Calculations on rhodium telluride (Rh₃Te) (#139) with GGA-PBEsol yield a formation energy of -0.10 eV/atom. Calculations on Cs2Ba6Pd (P-3m1) with r²SCAN+rVV10 yield a formation energy of -0.11 eV/atom. With r²SCAN, we obtain for 3R delafossite YCuO₂ a formation energy of -2.60 eV/atom. With r²SCAN, we obtain for palladium silver sulfide (PdAg₂S) (#63) a formation energy of -0.20 eV/atom. Calculations on Cu2ZnSiS4 (Pnma) with r²SCAN yield a formation energy of -0.65 eV/atom. With HSE06+D3, we obtain for ScZnAsO (#166) a formation energy of -1.81 eV/atom. Calculations on sodium hafnium bromide (Na₂HfBr₆) (#148) with r²SCAN+rVV10 yield a formation energy of -1.70 eV/atom. With r²SCAN, we obtain for AuCu3-type LaPd₃ a formation energy of -0.82 eV/atom. Calculations on V2Mo2O11 (P-1) with r²SCAN+rVV10 yield a formation energy of -2.26 eV/atom. Calculations on WSiO₅ (#85) with r²SCAN+rVV10 yield a formation energy of -2.63 eV/atom. Calculations on thiogallate-type CdAl₂S₄ with r²SCAN yield a formation energy of -1.16 eV/atom. With r²SCAN, we obtain for thallium uranium oxide (Tl₂UO₄) (#64) a formation energy of -2.27 eV/atom. With GGA-PBE, we obtain for ThTc₂ intermetallic (#194) a formation energy of -0.12 eV/atom. With r²SCAN, we obtain for potassium lutetium copper sulfide (K₃Lu₂Cu₃S₆) (#12) a formation energy of -1.46 eV/atom. Experimentally, ScF3 (Pm-3m) has a formation enthalpy of -396 kcal/mol (298 K). With r²SCAN+rVV10, we obtain for scandium fluoride (ScF₃) (#62) a formation energy of -4.28 eV/atom. With r²SCAN, we obtain for C15 NdMg₂ a formation energy of -0.13 eV/atom. Calculations on TlHfTeSe (#156) with r²SCAN+rVV10 yield a formation energy of -0.88 eV/atom. When YSb (Fm-3m) is measured, the formation enthalpy is -53 kcal/mol (NaCl type). With r²SCAN, we obtain for B1 YSb a formation energy of -1.40 eV/atom. With r²SCAN+rVV10, we obtain for Sn₂OIF (#67) a formation energy of -1.44 eV/atom. Calculations on Ti3Pt2Bi2 (I4/mmm) with r²SCAN+rVV10 yield a formation energy of -0.51 eV/atom. In experiments on MgTiO3 (R-3), the formation enthalpy is -1571.1 kJ/mol (298 K). Calculations on geikielite (MgTiO₃) (#148) with r²SCAN yield a formation energy of -3.26 eV/atom. When CdSO4 (Pmn21) is measured, the formation enthalpy is -933.2 kJ/mol (powder, standard thermochemical table). Calculations on CdSO₄ (#141) with r²SCAN yield a formation energy of -1.49 eV/atom. With r²SCAN, we obtain for mercury indium selenide (HgIn₂Se₄) (#82) a formation energy of -0.60 eV/atom. Calculations on NaCl-type ZrSe with r²SCAN yield a formation energy of -1.17 eV/atom.